Simulation summary

formula & space group & system & theory & remark & average volume per atom [Å³/atom] & observed \\
\hline
BaPdS2 & Cmcm & -3% biaxial strain in the (001) plane & SevenNet-0 (machine-learned potential) & - & 25.0 & - \\
AuSn & P21/m & - & WC & doubtful: it relaxed to a cell whose proportions differ from the given one's by over 8% & 21.7 & AuSn (P63/mmc): volume = 22.35 Å³/atom (diffraction) \\
Rb3NbO4 & I-42m, tetragonal & - & SevenNet-l3i5 (machine-learned potential) & - & 25.1 & - \\
BaCu2Se4 & I4_1/a, tetragonal & - & DFT-r2SCAN & - & 26.6 & - \\
Cr3Al4 & I4/mmm, tetragonal & - & DFT-r2SCAN & - & 13.3 & - \\
Rh6FeIr & P-3m1 & - & DFT-PBEsol & - & 13.4 & - \\
CoIr2Ni3GeSi5 & Pmm2, orthorhombic & - & MACE-MPA-0 (machine-learned potential) & - & 12.5 & - \\
Rh5Ni2 & I4/mmm, tetragonal & at 2 gigapascals & DFT-PBEsol & - & 12.6 & - \\
Ge3Sn4 & P-3m1, trigonal & - & PET-OMAD-S (machine-learned potential) & - & 24.3 & - \\
HfZrMo4O16 & C2, monoclinic & - & PET-OMAD-S (machine-learned potential) & - & 12.8 & - \\
VS & Pnma & -0.8% biaxial strain in the (010) plane & DFT-PBEsol & - & 12.9 & unstrained VS (Pnma): volume = 14.11 Å³/atom (diffraction) \\
VFePdNi & P2/m, monoclinic & - & SevenNet-0 (machine-learned potential) & - & 12.7 & - \\